Calculated properties

compound; symmetry; case; method; cell volume per atom [Å³ per atom]; experiment
monoclinic Pt4SSe4Te3; Pm, #6; -; r²SCAN+D3(BJ); 21.9; -
Eu3FeO; Pm-3m; -; PBE; 24.1; -
rhombohedral magnesium aluminate; R3m, #160; (0001) in-plane biaxial strain of -1%; LAK; 9.3; unstrained MgAl2O4 (Fd-3m): volume = 9.45 Å³/atom (diffraction)
rock salt sodium hydride; -; (001) in-plane biaxial strain of -1%; r²SCAN; 13.5; unstrained NaH (Fm-3m): volume = 14.53 Å³/atom (diffraction)
hexagonal TiIn; P-6m2, #187; -; MACE-MPA-0 (machine-learned potential); 20.1; -
rhombohedral KBe2BO3F2; R32, #155; pressure: 10 GPa; PET-OMat-S (machine-learned potential); 9.4; KBe2BO3F2 (R32) at ambient pressure: volume = 11.78 Å³/atom (diffraction)
trigonal Cd4SSe2Te; P3m1, #156; (0001) in-plane biaxial strain of +1%; Stillinger-Weber (force field); 28.8; -
fcc Ir; Fm-3m; -; GFN1-xTB (tight binding); 15.3; volume = 14.15 Å³/atom (diffraction)
In3Ga2AlAsN5; P3m1; at 2 GPa; PET-OMAD-S+D3(BJ) (machine-learned potential); 14.4; -
hexagonal LaNi4Cu; P-6m2, #187; -; PBE; 14.8; -
Cs2AgBiBr6; Fm-3m; -1.6% biaxial strain in the (001) plane; PBEsol; 34.3; -
hexagonal PdSi2; P63/mmc, #194; -; PET-OMat-S (machine-learned potential); 15.4; -